First-principles data

Compound, Symmetry, Case, Functional, Remark, Result, experimental value
ordered Mg0.75Zn0.25S, Cmmm, "neutral S vacancy (next to 4 Mg and 2 Zn), 32 atoms per supercell", HSE06@PBE, -, computed maximum gap around the Fermi energy 1.844 eV; computed energy gap between occupied and unoccupied states 1.844 eV, -
ordered In0.25Ga0.75Se0.75S0.25, P3m1, "neutral H interstitial, 32 atoms per supercell", r2SCAN meta-GGA, "doubtful: the moment doesn't fit the electron count, so bands are partly filled on this k-mesh", computed maximum gap around the Fermi energy 0.599 eV; computed energy gap between occupied and unoccupied states 0.000 eV, -
CdInAlO4, R3m, -, PBEsol0, -, computed maximum gap around the Fermi energy 3.083 eV; computed energy gap between occupied and unoccupied states 3.083 eV, -
Ba2ZrPbO6, I4/m, -, mBJ, -, computed maximum gap around the Fermi energy 3.076 eV; computed energy gap between occupied and unoccupied states 3.076 eV, -
ordered Sc0.4In0.2Al0.4N, R3m, "substitutional O impurity at the N site (site 1 of 5), 6.67% O-doped", DFT-LDA, -, computed maximum gap around the Fermi energy 1.265 eV; computed energy gap between occupied and unoccupied states 0.000 eV, -
ordered W0.25Mo0.75SeTe, P3m1, -, HSE06@PBE, "doubtful: the step to a band edge, which was taken from another method's bands, may not hold here", computed maximum gap around the Fermi energy 0.889 eV; computed energy gap between occupied and unoccupied states 0.889 eV, -
HfZrTiSe6, -, nanosheet, HSE06 hybrid DFT, -, computed maximum gap around the Fermi energy 0.839 eV; computed energy gap between occupied and unoccupied states 0.839 eV, -
ordered W0.25Mo0.75S0.75Te1.25, P1, "substitutional Cl impurity at the S site (site 3 of 3), 1-in-6 replacement", r²SCAN+rVV10, -, computed maximum gap around the Fermi energy 0.337 eV; computed energy gap between occupied and unoccupied states 0.000 eV, -
CdSnO3, C2/m, -, PBE+D2, -, computed maximum gap around the Fermi energy 0.834 eV; computed energy gap between occupied and unoccupied states 0.834 eV, CdSnO3 (perovskite): band gap = 3.0 eV
ordered W0.75Mo0.25S2, Imm2, -, HSE06@PBE, -, computed maximum gap around the Fermi energy 1.343 eV; computed energy gap between occupied and unoccupied states 1.343 eV, "W0.75Mo0.25S2 (alloy, P63/mmc): band gap = 2.27 eV (1 layer, 300 K, scanning tunnelling spectroscopy)"
GaAl2P2As, P1, -, HSE06@PBE, -, computed maximum gap around the Fermi energy 2.330 eV; computed energy gap between occupied and unoccupied states 2.330 eV, -
GeSi5, Cmc21, "substitutional P impurity at the Si site (site 1 of 5), 1-in-30 replacement", GFN1-xTB (tight binding), -, computed maximum gap around the Fermi energy 0.366 eV; computed energy gap between occupied and unoccupied states 0.000 eV, -
MgCdHgS3, P3m1, "neutral S vacancy (next to 1 Cd and 3 Mg), 24-atom cell", HSE06@PBE, -, computed maximum gap around the Fermi energy 1.680 eV; computed energy gap between occupied and unoccupied states 1.680 eV, -
ordered AlP0.5As0.5, P-4m2, "neutral As vacancy, 64 atoms per supercell", HSE06 hybrid DFT, doubtful, computed maximum gap around the Fermi energy 0.631 eV, -
Ba3Hf2SnO9, P-3m1, -, HSE06 hybrid DFT, -, computed maximum gap around the Fermi energy 5.927 eV; computed energy gap between occupied and unoccupied states 5.927 eV, -
GaAl2AsSb2, Cm, "neutral Ga-on-Sb antisite defect, 30 atoms per supercell", GGA-PBEsol, -, computed maximum gap around the Fermi energy 0.206 eV; computed energy gap between occupied and unoccupied states 0.000 eV, -
ordered Sn0.5Si0.5O2, P-421m, -, HSE06 hybrid DFT, -, computed maximum gap around the Fermi energy 3.589 eV; computed energy gap between occupied and unoccupied states 3.589 eV, -
ordered W0.5Mo0.5Te2, P-6m2, "substitutional Sb impurity at the Te site (next to 3 W), 1-in-16 replacement", PBE+rVV10L, -, computed maximum gap around the Fermi energy 0.389 eV; computed energy gap between occupied and unoccupied states 0.000 eV, -
GaAl2BAs4, Pm, "substitutional Si impurity at the B site, 1-in-4 replacement", HSE06+D3(BJ), "doubtful: the run may have ended in a false, metastable or unconverged electronic or spin state", computed maximum gap around the Fermi energy 0.620 eV; computed energy gap between occupied and unoccupied states 0.000 eV; total magnetic moment per cell 0.000 μ_B; largest atomic spin magnetic moment 0.000 μ_B, -
Li2AgCl3, Immm, "neutral F interstitial, 30 atoms per supercell", GGA-PBE, -, computed maximum gap around the Fermi energy 2.865 eV; computed energy gap between occupied and unoccupied states 0.000 eV, -
InGaAlAs3, P3m1, -, GGA-PBE, -, computed maximum gap around the Fermi energy 0.207 eV; computed energy gap between occupied and unoccupied states 0.207 eV, -
ordered AlP0.75As0.25, Amm2, "substitutional Pb impurity at the Al site (next to 1 As and 3 P), 1-in-16 replacement", r²SCAN+rVV10, -, computed maximum gap around the Fermi energy 1.150 eV; computed energy gap between occupied and unoccupied states 0.000 eV, -
4H-ZnS, -, "substitutional P impurity at the S site (site 1 of 2), 1-in-16 replacement", GGA-PBEsol, "doubtful: the moment doesn't fit the electron count, so bands are partly filled on this k-mesh", computed maximum gap around the Fermi energy 1.747 eV; computed energy gap between occupied and unoccupied states 0.000 eV, "undoped ZnS (4H, P63mc): band gap = 3.85 eV"
Mg5Cd2O7, C2/m, -, HSE06@PBE, -, computed maximum gap around the Fermi energy 3.097 eV; computed energy gap between occupied and unoccupied states 3.097 eV, -
ordered Al0.75In0.25Sb, P-43m, "substitutional Ge impurity at the Sb site, 6.25% Ge-doped", PBEsol+D3(BJ), -, computed maximum gap around the Fermi energy 0.789 eV; computed energy gap between occupied and unoccupied states 0.000 eV, -
ordered SnS1.5Se0.5, Ima2, -, WC, -, computed maximum gap around the Fermi energy 0.736 eV; computed energy gap between occupied and unoccupied states 0.736 eV, -
Ga2AlN3, P63mc, -, r2SCAN meta-GGA, -, computed maximum gap around the Fermi energy 2.982 eV; computed energy gap between occupied and unoccupied states 2.982 eV, "Ga2AlN3 (alloy, P63mc): band gap = 4.09 eV (film, photoluminescence peak)"
CdI2, -, "substitutional Al impurity at the Cd site in a sheet, doped with 8.33% aluminum, biaxially strained in-plane by +2.25%", GGA-PBE, -, computed maximum gap around the Fermi energy 2.389 eV; computed energy gap between occupied and unoccupied states 0.000 eV, -
HfZrN2F2, P-4m2, "neutral Zr interstitial, 24-atom cell", HSE06@PBE, -, computed maximum gap around the Fermi energy 2.536 eV; computed energy gap between occupied and unoccupied states 1.816 eV, -
Ga6PAs5, P3m1, -, GGA-PBEsol, -, computed maximum gap around the Fermi energy 0.567 eV; computed energy gap between occupied and unoccupied states 0.567 eV, -
ordered Zr0.5Ti0.5O2, I-4m2, -, HSE06 hybrid DFT, -, computed maximum gap around the Fermi energy 3.677 eV; computed energy gap between occupied and unoccupied states 3.677 eV, "Zr0.5Ti0.5O2 (alloy, Pbcn): band gap = 3.65 eV (diffuse reflectance at room temperature)"
Mg3Cd3S5Se, P3m1, -, HSE06@PBE, -, computed maximum gap around the Fermi energy 1.510 eV; computed energy gap between occupied and unoccupied states 1.510 eV, -